Calculated properties

When tetragonal V2Pd intermetallic (P4/nmm) (wavelength: 633, thickness: 10) is calculated with PBEsol, for the best-conducting or the mean polarisation, the lowest plasmon energy ħω_p (highest-conductivity or averaged polarization) is 10.75 eV.
When tetragonal Ca2Sb (calcium antimonide) (I4/mmm) is calculated with hybrid DFT (HSE06), the calculated minimum direct energy gap is 0.62 eV.
We ran DFT (r2SCAN) on tetragonal Sr2Ti2O5 (strontium titanium oxide) (P4_2/mmc) (wavelength: 633, thickness: 10) and found that its smallest principal plasma frequency ħω_p is 2.08 eV, its median-to-maximum ratio of the plasma frequencies along the three principal axes is 1, its width of the transparency window above the lowest plasmon is 2.16 eV, its R at 633 nm is 7 %, its plasmonic quality factor −ε_1/ε_2 at 633 nm is 0.00 and its color coordinate L* is 29.
We ran DFT-PBEsol on Hf4CN3 (I4/mmm) and found that its density ρ is 13.72 g/cc and its density of states at the Fermi energy is 0.27 per eV per atom.
We ran DFT (r2SCAN) on LaPdTl (P-62m) and found that its cell volume per atom is 24.6 A^3/atom. In the lab, it shows a volume of 24.02 Å³/atom (diffraction).
When monoclinic vanadium antimonate (C2/c) is calculated with r²SCAN, of the electrons alone, at long wavelengths, the RI is 2.335 and the birefringence is 0.435.
When hexagonal Ca3Y6Cu5Si5 (calcium yttrium copper silicide) (P-6m2) is calculated with DFT-PBEsol, the formation energy from the elements is -0.54 eV atom⁻¹.
We ran r²SCAN+rVV10 on CaInCl3 (R-3) and found that its static relative permittivity is 10.6.
We ran r²SCAN+rVV10 on alpha-ZrNCl (Pmmn) and found that its electron effective mass is 0.57 mₑ.
When B1 manganese(II) oxide is calculated with r²SCAN, averaged at 300 K, the average effective mass of holes is 1.43 mₑ.
We ran r²SCAN+rVV10 on hexagonal YMgTl intermetallic (P-62m) and found that its transport spin polarization (negative if minority spins dominate) is 0.0 %, its rms Fermi velocity is 4.59 10⁵ m/s, its lowest Drude plasma frequency in any crystal direction is 1.11 eV, its bulk resistivity times mean free path, ρ_0λ is 114.6 10⁻¹⁶ Ω m², its product of bulk resistivity and mean free path along the most favourable axis is 65.0 10⁻¹⁶ Ω m² and its resistivity times electron mean free path along the axis where the product is largest is 185.6 10⁻¹⁶ Ω m².
When orthorhombic ScMn2B4 (scandium manganese boride) (Immm) is calculated with DFT (r2SCAN), the total magnetic moment per atom is 0.00 μB/atom.
We ran the learned potential PET-OMATPES, at its own relaxed structure and not DFT's on rhombohedral Sr2Ni2N (strontium nickel nitride) (R-3m) and found that its equilibrium volume predicted by a machine-learned interatomic potential is 19.78 A^3/atom, its formation energy of the structure optimised solely with a machine-learnt potential is -0.166 eV atom⁻¹ and its energy above hull after MLIP-only relaxation is 208 meV/atom.
When ferroelectric lithium niobate (R3c) is calculated with DFT (r2SCAN) (remark: without LO-TO splitting), the top zone-centre optical mode is 889 cm-1. Experimentally, LiNbO3 (R-3) has a highest zone-centre phonon of 738 cm⁻¹ (powder, Raman scattering).
When tetragonal Sc4S5 (scandium sulfide) (I4/m) is calculated with DFT (r2SCAN), the width of the transparency window above the lowest plasmon is 0.00 eV, the spectral bandwidth of optical hyperbolicity is 0.00 eV, the C* value in CIELAB colour space is 23, the color coordinate L* is 38, the a* (CIE 1976 L*a*b*) is 2 and the CIELAB b* is -23.
We ran DFT (r2SCAN) on tetragonal Th2HfSi2 (thorium hafnium silicide) (P4/mbm) and found that its total magnetic moment per atom is 0.00 μB/atom.